r2SCAN+D3(BJ)-ATM run on OsRb2F2Br4 (space group C2/m) finished: largest on-site spin moment = 1.145 Bohr magnetons
r2SCAN meta-GGA run on MnCuO2 (space group I4122) finished: largest on-site spin moment = 3.227 Bohr magnetons [measured: MnCuO2 (triclinic, magnetically ordered, P-1): ordered moment 3.05 μB (powder, for Mn, earlier neutron diffraction)]
r2SCAN meta-GGA run on BaLa2RuO6 (space group R-3) finished: largest on-site spin moment = 1.357 Bohr magnetons
HISS run on PbMn2Br6 (space group C2/m), sheet, 1 layer finished: largest on-site spin moment = 4.698 Bohr magnetons
ωB97X run on PtMnBaO6 (space group P312) finished: largest on-site spin moment = 2.850 Bohr magnetons
DFT-LDA run on L12 GaPu3, (111) slab, 10.3 Å thin film (remark: not the ground state; doubtful: differences from other cells or methods may come from unequal k-meshes, smearings or other settings) finished: largest on-site spin moment = 4.916 Bohr magnetons
r2SCAN meta-GGA run on SrCu3O4 (space group Cmmm) finished: largest on-site spin moment = 0.573 Bohr magnetons
PBEsol+SOC run on H2MnOCl2 (space group Pnma) finished: largest on-site spin moment = 4.459 Bohr magnetons, maximum magnitude of the site-projected orbital moment = 0.001 Bohr magnetons